formula; symmetry; experiment; functional; result
NaSb; P21/c; a = 6.8, b = 6.34, c = 12.48 Å (experimental cell quoted from Crystal Structures 1, on the paper's own axes); optB86b-vdW; "a-axis lattice constant 6.736 Å; unit-cell parameter b 6.339 Å; lattice parameter c 12.395 Å; β 117.03 degrees"
tetragonal copper aluminum telluride CuAlTe₂; I4̄2d, #122; a = 5.964, c = 11.78 Å (chalcopyrite); rev-vdW-DF2; "a-axis lattice constant 6.065 Å; lattice parameter c 12.038 Å"
orthorhombic I; Cmce, #64; a = 7.265, c = 9.791 Å (on the paper's own axes); PBE0; "a-axis lattice constant 8.356 Å; unit-cell parameter b 4.718 Å; lattice parameter c 9.942 Å"
η-AuSn4; Ccce; a = 6.547, b = 11.757, c = 6.496 Å (X-ray diffraction, on the paper's own axes); optB86b-vdW; "a-axis lattice constant 6.599 Å; unit-cell parameter b 11.813 Å; lattice parameter c 6.574 Å"
rhombohedral SbAs; R3m, #160; a = 4.066, c = 10.889 Å (single crystal, 295 K, single-crystal X-ray diffraction); PBE0; "a-axis lattice constant 4.029 Å; lattice parameter c 11.279 Å"
orthorhombic PtSi; Pnma, #62; a = 5.577 Å (diffraction, on the paper's own axes); r2SCAN-L; "a-axis lattice constant 5.687 Å; unit-cell parameter b 3.617 Å; lattice parameter c 5.987 Å"
monoclinic ZnB₁₂O₁₄(OH)₁₀; P2₁/c, #14; -; HSE06; "a-axis lattice constant 11.638 Å; unit-cell parameter b 8.610 Å; lattice parameter c 8.707 Å; β 102.13 degrees"
chalcopyrite ZnSnAs₂; I4̄2d, #122; a = 5.851, c = 11.704 Å (chalcopyrite, 298 K); rVV10; "a-axis lattice constant 5.969 Å; lattice parameter c 12.006 Å"